DFT results

monoclinic MgZn2HgSTe3 (Pm, No. 6)
functional: r2SCAN+rVV10
remark: doubtful: it includes the strain energy of another functional's geometry
formation energy per atom: -0.62 eV atom⁻¹

orthorhombic Cd5ZnSTe5 (Pmm2, No. 25)
functional: evGW0@r2SCAN
calculated energy band gap: 1.67 eV

MnAl6 (Cmcm), -0.75% uniaxial strain along [001]
functional: r2SCAN
lattice parameter along the a axis: 7.492 Å
unit-cell edge length b: 6.420 Å
unit cell dimension c: 8.666 Å
density: 3.455 g/cm3
mean nearest-neighbour distance: 2.480 Å
shortest Mn–neighbor distance in the first coordination shell: 2.414 Å
measured: MnAl6 (Cmcm): a = 7.552, b = 6.498, c = 8.87 Å (on the paper's own axes); unstrained MnAl6 (Cmcm): density = 3.31 g/cm³ (X-ray density, X-ray diffraction)

monoclinic N2SeS2O2 (C2/c, No. 15)
functional: CAM-B3LYP
calculated minimum direct band gap: 5.170 eV

orthorhombic C5H3Cl2N (Fmm2, No. 42)
functional: DD-PBE0
calculated minimum direct band gap: 6.707 eV

Cd3SeTe2 (P-3m1)
functional: PBEsol
mean density of states in a window of roughly ±0.2 eV centred on EF: 0.385 states/eV per atom

monoclinic C6H3F3 (C2/c, No. 15), at a pressure of 1 GPa
functional: rVV10
mh* (harmonic average over directions): 3.624 m_0

cubic LaLi5 (F-43m, No. 216)
functional: PBEsol
formation energy per atom: 0.09 eV atom⁻¹

trigonal TaMo3S7Te (P3m1, No. 156)
functional: r2SCAN
mean density of states in a window of roughly ±0.4 eV centred on EF: 0.213 states/eV per atom

tetragonal PrTiGe (P4/nmm, No. 129), (100)-plane biaxial strain: +1.6%
functional: SevenNet-l3i5 (machine-learned potential)
mean atomic volume: 23.3 Å³ per atom
measured: unstrained PrTiGe (P4/nmm): volume = 22.24 Å³/atom (diffraction)

monoclinic HfTaNb4B8 (C2/m, No. 12), (001)-plane biaxial strain: +2.25%
functional: PET-MAD-S 1.6 (machine-learned potential)
mean atomic volume: 11.0 Å³ per atom

HfS2, isolated sheet
functional: r2SCAN
remark: without LO-TO splitting
ω_max(Γ): 329 cm⁻¹